Calculated properties

crystal & space group & case & theory & remark & result & expt. \\
\hline
Ag3Sn & P63/mmc & - & r2SCAN+rVV10 & - & cell volume per atom 18.5 Å³ per atom & Ag3Sn (Pmmn): volume = 18.49 Å³/atom (diffraction) \\
RbTcF6 & Fm-3m & - & r²SCAN & without LO-TO splitting & ω_max(Γ) 670 cm^-1 & - \\
Co₂MoNb₂Ta & Fmm2 & - & PBEsol & - & cell volume per atom 14.7 Å³ per atom & - \\
Tl₂SiF₆ & Fm-3m & cell parameters taken from Cs₂SiF₆ & HSE06 & - & mean NN distance 2.042 Å; mean Tl-site bond distance (CN = 12) 3.226 Å & - \\
SiO₂ & C2 & [100] axis strained uniaxially by +1.5% & r²SCAN & without LO-TO splitting & ω_max(Γ) 1199 cm^-1 & unstrained SiO2 (P42/mnm): highest zone-centre phonon = 966.2 cm⁻¹ (Raman) \\
Ca4N2HCl & R-3m & - & r2SCAN+D3(BJ)-ATM & - & calculated minimum vertical band gap 2.567 eV & - \\
Al₄GaP₂As₃ & I-4m2 & uniaxial ε_[110] = +1.5%, ε_⊥ = 0 & rev-vdW-DF2 & - & calculated band-gap energy 1.44 eV & - \\
Ge3S2SeTe3 & R3 & - & rVV10 & - & N(E) within ~0.2 eV of E_F 0.489 states/eV per atom & - \\
YKFr₂Cl₆ & Fm-3m & - & r²SCAN & - & heat of formation -2.48 eV per atom & - \\
HfTiC2 & Pmmn & - & PET-OMAD-S (machine-learned potential) & - & lowest optical phonon frequency at Γ (imaginary shown as negative) 141.9 cm^-1 & - \\
MnPt5 & Cmmm & -1% biaxial strain in the (010) plane & PET-OMat-S (machine-learned potential) & - & lowest optical phonon frequency at Γ (imaginary shown as negative) 87.34 cm^-1 & - \\
LaSeCl & F-43m & - & vdW-DF-C09 & - & cell volume per atom 27.9 Å³ per atom & - \\
Heusler ZrPd2Al & Fm-3m & - & WC & - & lowest optical phonon frequency at Γ (imaginary shown as negative) 73.00 cm^-1 & - \\
Pt2IBr3 & P1 & - & PBEsol & - & electron effective mass m* 0.68 m_e & - \\
Pb3S2Se & C2/c & -2.4% biaxial strain in the (001) plane & r2SCAN+rVV10 & - & calculated minimum vertical band gap 0.447 eV & - \\
AlB₂P₃ & P3m1 & - & AFQMC & - & cohesive energy per atom 4.679 eV per atom & - \\
Ga2Al3P3As2 & Imm2 & at 3 GPa & PBEsol & without LO-TO splitting & ω_max(Γ) 448 cm^-1 & - \\
WC & Fm-3m & - & optB88-vdW & without LO-TO splitting & ω_max(Γ) 387 cm^-1 & - \\
SnScTe₃ & P-31m & - & GW (G0W0@r2SCAN) & - & calculated band-gap energy 1.14 eV & - \\
Pd₇Ir & Fm-3m & - & PBEsol & - & lowest optical phonon frequency at Γ (imaginary shown as negative) 105.9 cm^-1; e-ph coupling constant 0.335; conduction-electron mean free path at 300 K 4.922 nm & - \\
ZnHgTe₂ & I-42d & external pressure of 4.5 GPa & HISS & - & cell volume per atom 29.0 Å³ per atom & - \\
ZnTe & P63mc & at 2 GPa & PBEsol & - & cell volume per atom 26.9 Å³ per atom & ZnTe (F-43m) at ambient pressure: volume = 28.08 Å³/atom (diffraction) \\
RbVOBr4 & C2 & - & PET-OMat-S (machine-learned potential) & doubtful: it relaxed to a cell whose proportions differ from the given one's by over 8% & cell volume per atom 34.7 Å³ per atom & - \\
CdPbTe₂ & Pmc2₁ & - & LDA & - & cell volume per atom 37.0 Å³ per atom & - \\